Computed values

When Sc₂Se₂Te [R3̄m, No. 166] is calculated with LDA, the stiffness matrix element C13 is 19.60 GPa, the stiffness matrix element C33 is 56.96 GPa and the stiffness matrix element C44 is 15.16 GPa.

We ran LDA on CdPb₃Cu₂O₆ [P4mm, No. 99] (keeping the CdSn₃Cu₂O₆ lattice) (remark: doubtful) and found that its highest spin magnetic moment among all atomic sites is 0.001 μ_B.

When RhPtCu₆ [P6̄m2, No. 187] is calculated with WC, the average DOS within approximately ±0.2 eV of the Fermi level is 0.603 states/eV per atom.

When HfZr₂O₆ [C2, No. 5] is calculated with PET-OMat-S (machine-learned potential), the volume per atom is 25.4 Å^3/atom.

We ran r²SCAN+rVV10 on ordered GeS₀.₅Se₀.₅ [P1, No. 1] and found that its me* is 0.28 m₀.

We ran GW (G₀W₀@PBE) on YNbO4 [P21] and found that its calculated minimum vertical band gap is 4.242 eV. As measured, YNbO4 (monoclinic fergusonite, C2/c) has a band gap of 4.55 eV (powder, UV-vis diffuse reflectance).

We ran PBE on Ca₂TeO₅ [C2/c, No. 15] (keeping the Pb₂TeO₅ lattice) and found that its me* is 0.45 m₀.

When NiAs-type MgTe [P6₃/mmc, No. 194] is calculated with PBEsol, the calculated Eg is 0.82 eV. In the lab, MgTe (phase not stated) shows a band gap of 3.5 eV (approximate value).

When MgSnGe2Sb4 [Cm] is calculated with LDA, the volume per atom is 25.1 Å^3/atom.

When ordered HgS₀.₅Te₀.₅ [P3m1, No. 156] is calculated with PET-OMAD-S (machine-learned potential), the B0 is 47 GPa.

When MgZn₅S₆ [Cm, No. 8] is calculated with PBE, the volume per atom is 20.7 Å^3/atom.

When lacunar spinel Mo₄GaSe₈ is calculated with PBEsol, the a is 10.12 Å, the ρ is 6.949 g/cm3 and the mean nearest-neighbour (NN) spacing is 2.440 Å. Experiment gives it a = 10.165 Å (100 K, diffraction).

When Ti₄C₃N [R3̄m, No. 166] (under biaxial strain of -1.2% in the (0001) plane) is calculated with PBEsol, the a is 2.987 Å, the c is 29.77 Å, the ρ is 5.231 g/cm3, the mean nearest-neighbour (NN) spacing is 2.110 Å, the shortest bond length from N to its first coordination sphere is 2.134 Å and the maximum first-shell N–neighbour separation r_max is 2.134 Å.

When ordered Hf₀.₂₅Zr₀.₇₅O₂ [I4̄2m, No. 121] is calculated with HSE06@PBE, the calculated minimum vertical band gap is 6.220 eV.

We ran PBEsol on InGaPAs [Pm, No. 6] (under biaxial strain of -1.2% in the (100) plane) and found that its volume per atom is 23.6 Å^3/atom.

When TiBiSc2O6 [R32] is calculated with AM05+U, the magnetic moment per atom is 0.08 μ_B/atom.

We ran r²SCAN on TaSiC2 [Pm] (-2.25% uniaxial strain along [001]) and found that its average DOS within approximately ±0.4 eV of the Fermi level is 0.311 states/eV per atom, its total energy per atom referenced to zero strain is 4.517 meV atom⁻¹ and its tension-positive uniaxial stress is -5.171 GPa.

When ZnSiO₃ [Cm, No. 8] is calculated with SevenNet-l3i5 (machine-learned potential), the volume per atom is 10.8 Å^3/atom. When ZnSiO3 (C2/c) is measured, the volume is 11.05 Å³/atom (diffraction).

When Fe₃PtNi₄ [R3̄m, No. 166] (under biaxial strain of +1.5% in the (0001) plane) is calculated with EAM (force field), the volume per atom is 11.5 Å^3/atom.

We ran AM05 on B₂NAs [R3m, No. 160] and found that its calculated Eg is 0.00 eV.

We ran PBEsol on Fe₂Co [Fmmm, No. 69] (+1.5% biaxial (010) strain at constant perpendicular cell length) and found that its mean nearest-neighbour (NN) spacing is 2.437 Å, its shortest bond length from Co to its first coordination sphere is 2.437 Å and its maximum first-shell Co–neighbour separation r_max is 2.449 Å.

When a two-dimensional crystal of SnO (+2% equibiaxial in-plane strain) is calculated with LDA, the total energy per atom referenced to zero strain is 7.196 meV atom⁻¹ and the average in-plane stress (tensile positive) is 1.561 N/m.

We ran PBEsol on KBe₂BO₃F₂ [R32, No. 155] (at 20 GPa) (remark: without LO-TO splitting) and found that its ω_max(Γ) is 1323 cm-1.

When TaSbS₅ [I4mm, No. 107] is calculated with PBE, the average DOS within approximately ±0.2 eV of the Fermi level is 0.436 states/eV per atom.

We ran MACE-MPA-0 (machine-learned potential) on TiNiTe₄ [P2/m, No. 10] and found that its volume per atom is 26.0 Å^3/atom.

We ran PBE on antiperovskite CdCNi₃ and found that its ρ is 8.634 g/cm3, its mean nearest-neighbour (NN) spacing is 2.093 Å, its a is 3.866 Å and its average distance from the Cd site to its 12 nearest neighbors is 2.734 Å. In experiments on it, a = 3.84 Å (powder).

We ran HSE06 on ordered Cd₀.₈Hg₀.₂Se [I4̄m2, No. 119] (under biaxial strain of +1% in the (100) plane) and found that its calculated Eg is 1.05 eV.

When Sr2AlTaO6 [P4/mmm] is calculated with PBE, the volume per atom is 12.4 Å^3/atom.

When Li7Mg [P-6m2] (+2.4% biaxial strain in the (0001) plane, other dimensions held) is calculated with LDA, the calculated Eg is 0.00 eV.

We ran r²SCAN on LiGaSiO₄ [C2/m, No. 12] and found that its reciprocal of the direction-averaged inverse hole effective mass is 1.686 m₀.

When MgSiAs₂O₈ [Amm2, No. 38] is calculated with GW (G₀W₀@PBE), the calculated Eg is 4.77 eV.

When ordered Sn₀.₃Si₀.₇ [R3m, No. 160] (under biaxial strain of -0.8% in the (0001) plane) is calculated with LDA, the total energy per atom referenced to zero strain is 1.633 meV atom⁻¹ and the average in-plane stress (σxx + σyy)/2 (tensile > 0) is -1.434 GPa.